KAgMg₂F₆ (P4/mmm) was studied in a hybrid's calculation of manganese's light (HSE06 ΔSCF on r²SCAN+U's structure, scaled to measurement), where its emission energy Eem of Mn²⁺ equals 2.078 eV.
Within a hybrid's calculation of manganese's light (HSE06 ΔSCF on r²SCAN+U's structure, scaled to measurement), 8H-ZnS (P63mc) is found to have an emission energy Eem of Mn²⁺ of 2.12 eV.